Computed values

| compound | symmetry | system | expt. | functional | volume [Å³/atom] |
|---|---|---|---|---|---|
| CsCl-type RhIn | - | +0.5% [111] uniaxial strain | unstrained RhIn (Pm-3m): volume 16.32 Å³/atom (diffraction) | r²SCAN+rVV10 | 16.4 |
| GaAl₂BN₄ | #10 | - | - | PET-OMat-S (machine-learned potential) | 8.4 |
| NbPb₂S₅Se | #156 | - | - | rev-vdW-DF2 | 22.9 |
| MoNiCuAl | #99 | under biaxial strain of +2% in the (100) plane | - | PET-OMat-S (machine-learned potential) | 13.2 |
| Lu₂O₂S | #164 | - | - | MACE-MPA-0 (machine-learned potential) | 15.3 |
| Sc₂TiInO₆ | #146 | - | - | PET-OMat-S (machine-learned potential) | 12.0 |
| NaBaZnBi | #216 | - | - | AM05 | 31.7 |
| PtV₂S₆ | #12 | at 1.5 GPa | - | rVV10 | 17.6 |
| HfSiGe₂O₈ | #2 | ordered P-1 structure with 50% unlike-atom pairs | - | HSE06 hybrid DFT | 9.6 |
| ZrPdAuIn | #216 | under biaxial strain of +2% in the (111) plane | - | r2SCAN meta-GGA | 19.1 |
| MgTi₂O₄ | #227 | under biaxial strain of -1.2% in the (111) plane | - | DFT (PBEsol) | 10.6 |
| HfNbSe₂Te₂ | #12 | under biaxial strain of +1% in the (100) plane | - | r²SCAN+rVV10 | 26.7 |
| GaAl₂Sb₃ | #156 | ordered P3m1 structure with 33% unlike-atom pairs | - | PET-OMat-S (machine-learned potential) | 30.2 |
| PtPdAgIn | Pmmm | - | - | DFT (PBEsol) | 16.2 |
| rock salt YSb | - | - | volume 29.28 Å³/atom (diffraction) | PET-MAD-S 1.6 (machine-learned potential) | 29.8 |
| Ti₄Nb₄Ta₄CoCu₃ | #215 | - | - | MACE-MPA-0 (machine-learned potential) | 16.3 |